Simulation summary

[spline MEAM (force field)] open-framework silicon (Si24) (Cmcm, #63), uniaxial strain ∥ [010]: -0.8% (remark: without LO-TO splitting): top zone-centre optical mode = 648 1/cm [measured: unstrained Si (diamond cubic, Fd-3m): highest zone-centre phonon = 520 cm⁻¹ (single crystal, micro-Raman)]
[MS-PBEl] CuCdLa2Si2 (P-6m2, #187): ΔHf = -0.51 eV/atom
[LDA] 1T-zirconium ditelluride (P-3m1, #164), uniaxial strain ∥ [11-20]: +2% (remark: without LO-TO splitting): top zone-centre optical mode = 220 1/cm
[LDA] indium monoxide (I4/mmm, #139): computed direct band gap = 0.735 eV
[HSE06] In2Al2PAsSb2 (Fmm2, #42), uniaxial strain ∥ [100]: -1% (remark: without LO-TO splitting): top zone-centre optical mode = 373 1/cm
[BEEF-vdW] GaNi4Zr (F-43m, #216): V/N = 13.3 Å³ per atom
[PBEsol] Y4Sc2WO12 (P1): isotropic aggregate VS = 3.491 km s⁻¹, ΘD (elastic) = 498.9 K
[r2SCAN] Si4GeSn3 (R3m, #160): a = 4.143 Å, c-axis lattice parameter = 41.27 Å, ρ = 4.393 g/cm^3, average distance from each atom to its closest neighbor = 2.497 Å, smallest first-neighbour distance of tin = 2.563 Å, first-shell Sn bond distance (max.) = 2.714 Å
[PBEsol] Al2PtRh (I4/mmm, #139): mean density of states in a window of roughly ±0.2 eV centred on EF = 0.254 states/eV per atom, mean Fermi velocity ⟨vF⟩ = 8.906 10⁵ m/s, G_VRH = 87.51 GPa, isotropic Young's modulus in the Voigt–Reuss–Hill (VRH) scheme = 230.4 GPa, elastic stiffness coefficient c11 = 309.9 GPa, elastic stiffness coefficient c12 = 146.2 GPa
[mBEEF] MgCa2O3 (Immm, #71), at p = 4.5 GPa: V/N = 12.2 Å³ per atom
[HSE06] V2Ta3 (R-3m): lowest q = 0 optical phonon frequency ν_opt (minus sign if imaginary) = 107.0 1/cm
[HSE06] ScCo2Al (Fm-3m) (remark: doubtful: the run may have ended in a false, metastable or unconverged electronic or spin state; without LO-TO splitting): top zone-centre optical mode = 338 1/cm
[HSE06] Zr2GeC (R3m, #160): V/N = 16.4 Å³ per atom
[PET-MAD-S 1.6 (machine-learned potential)] GaW (Cmcm, #63): lowest q = 0 optical phonon frequency ν_opt (minus sign if imaginary) = -67.49 1/cm
[r2SCAN] AuCuIn2O4 (P-6m2): ΔHf = -1.25 eV/atom
[HSE06] Mn3Ir (Pm-3n) (remark: not the ground state): V/N = 16.4 Å³ per atom
[G0W0+BSE] TaHfScO6 (P4_2nm, #102): binding energy of the lowest zero-momentum exciton = 0.504 eV, index of refraction at 589 nm (excitons included) = 2.229
[r2SCAN] SrBaSbF (P4/nmm, #129), in the BaSrBiF lattice (remark: without LO-TO splitting): top zone-centre optical mode = 209 1/cm
[MS2] Mo2RuAl (Immm): ΔHf = -0.30 eV/atom
[PET-MAD-S 1.6 (machine-learned potential)] Sc6AsP2S3 (C2/m): incompressibility = 88 GPa
[r²SCAN+D3(BJ)] Ga2In2Ba (I4/mmm, #139), biaxial ε∥ = +3.6%, (110) plane: mean density of states in a window of roughly ±0.2 eV centred on EF = 0.265 states/eV per atom
[rSCAN] merenskyite (palladium ditelluride), uniaxial strain ∥ [11-20]: +2%: computed bandgap energy = 0.00 eV [measured: unstrained PdTe2 (C6, P-3m1): band gap = 0 eV (a metal, no gap)]
[r²SCAN+SOC] AlZr2SiGe (Imm2, #44): V/N = 17.7 Å³ per atom
[MS-B86bl] InSc2YN (P4/mmm, #123), uniaxial strain ∥ [110]: -0.75%: mean density of states in a window of roughly ±0.2 eV centred on EF = 0.481 states/eV per atom, E(ε) − E(0) = 0.950 meV/atom, uniaxial normal stress (compression negative) = -1.604 GPa
[mBEEF] AlIrFeTa (F-43m, #216): computed bandgap energy = 0.00 eV
[r2SCAN] SnZn2Hf3 (P4/mmm, #123): product of resistivity and electron mean free path along the c direction = 34.04 10⁻¹⁶ Ω m²
[LDA] In2Fe (Fmmm, #69), in the FeSn2 lattice: computed bandgap energy = 0.00 eV
[r2SCAN] Hg3Se2Te (P3m1) (remark: without LO-TO splitting): top zone-centre optical mode = 169 1/cm
[LAK] ZnMg3O4 (P-6m2, #187), biaxial ε∥ = +1.5%, (0001) plane: V/N = 11.4 Å³ per atom
[HSE06+D3(BJ)] downeyite (selenium(IV) oxide), biaxial ε∥ = -2%, (001) plane (remark: without LO-TO splitting): top zone-centre optical mode = 974 1/cm
[r²SCAN+SOC] Ag2Cu3Ni (P-3m1, #164): V/N = 13.3 Å³ per atom
[r²SCAN+D4] TlSiS3 (P-31m, #162), biaxial ε∥ = +1.5%, (0001) plane: V/N = 23.3 Å³ per atom